{"formula": "SnSi5", "sg": "#12", "case": "-3% equibiaxial strain in (100)", "xc": "DFT-LDA", "energy relative to the unstrained cell [meV/atom]": 20.24, "mean in-plane stress, positive in tension [GPa]": -4.700}
{"formula": "TaN", "sg": "P63/mmc", "xc": "GGA-PBE", "lattice constant a [Å]": 2.918, "lattice constant c [Å]": 5.913, "density [g/cm³]": 14.84, "mean distance to the nearest neighbour [Å]": 2.242, "observed": "a = 3.048, c = 4.918 Å (diffraction); TaN (ε, hexagonal, P-62m): density 13800 kg/m³"}
{"formula": "CaAgGaSb2", "sg": "P3m1", "xc": "SevenNet-0 (machine-learned potential)", "lowest optical phonon at the zone centre (negative if imaginary) [cm⁻¹]": 38.47}
{"formula": "CuZnO2", "sg": "#166", "case": "under an applied pressure of 12 GPa", "xc": "r2SCAN meta-GGA", "calculated band gap [eV]": 0.00}
{"formula": "BiSeS", "sg": "#12", "xc": "vdW-DF-C09", "mean electron effective mass [m_e]": 0.24}
{"formula": "HfNb2CN2", "sg": "#44", "case": "-1.2% [010] uniaxial strain", "xc": "PET-MAD-S 1.6 (machine-learned potential)", "volume [Å³/atom]": 11.2}
{"formula": "MnFe2CoNi8", "sg": "#12", "case": "+1% [100] uniaxial strain", "xc": "MEAM (force field)", "energy relative to the unstrained cell [meV/atom]": 0.779, "uniaxial stress, positive in tension [GPa]": 2.209}
{"formula": "BaSiF6", "sg": "#10", "case": "fixed BaTiF6 cell", "xc": "r2SCAN meta-GGA", "mean electron effective mass [m_e]": 0.56}
{"formula": "ScGaAl2N4", "sg": "P3m1", "case": "-1.5% biaxial strain in the (0001) plane", "xc": "GGA-PBEsol", "calculated band gap [eV]": 2.73}
{"formula": "CuH", "sg": "P63mc", "case": "+2% biaxial strain in the (10-10) plane, other dimensions held", "xc": "CHGNet 0.3.0 (machine-learned potential)", "remark": "without LO-TO splitting", "highest zone-center phonon frequency [cm-1]": 1015}
{"formula": "TaNb2AsP2", "sg": "#8", "xc": "PET-OMat-S (machine-learned potential)", "shear modulus (Hill average) [GPa]": 102.4, "Young's modulus (Hill average) [GPa]": 259.0, "Poisson's ratio (Hill average)": 0.264, "longitudinal speed of sound in a polycrystal [km/s]": 6.177, "transverse speed of sound in a polycrystal [km/s]": 3.496, "elastic Debye temperature [K]": 453.4}
{"formula": "B2 ScAg", "sg": "#221", "xc": "PBEsol+U", "calculated band gap [eV]": 0.00}